HSE06+D3(BJ) run on MnC2N2S2 in C2/m, 120° spiral magnetic order finished: maximum local spin moment = 4.479 μB, energy difference ΔE with respect to the FM-initialised solution = -32.50 meV per Mn atom; vs lab value: MnC2N2S2 (C2/m): ordered moment = 4.02 μB (for Mn, at 1.5 K, by neutron diffraction, on a powder)
LC-ωPBE run on ZnMn2SnO6 in R3, spins alternating (0001) planes finished: maximum local spin moment = 4.304 μB